crystal; symmetry; lab value; method; result
Cr2SeSI2; P21/m; -; HSE06; calculated energy gap 1.08 eV
Cu2HfO5; Imm2; -; r2SCAN; "density 6.22 g/cm3; cohesive energy 5.15 eV per atom"
TiMnP; P-62m; -; r2SCAN; heat of formation -1.02 eV per atom
Zn3MnVN4; C2; -; r2SCAN; calculated energy gap 0.00 eV
Cu4O3; I41/amd; -; a test of r2SCAN's magnetic order (no splitting calculated); average altermagnetic spin splitting (HSE06) 0.000 eV
BaIn2O4; P21/m; BaIn2O4 (P21/c): volume = 14.68 Å³/atom (diffraction); r2SCAN; cell volume per atom 16.4 Å3/atom
AuMoN; P-31m; -; r2SCAN; "highest magnetic moment on any atom 1.13 Bohr magnetons; μ_0M_s 0.00 T; absolute value of the spin polarization at EF 0.00 %; min(E_non-FM) − EFM -122 meV per magnetic atom"
Li3CoMnGaMo2O8; P2; -; r2SCAN+U; magnetization M 0.12 μB per atom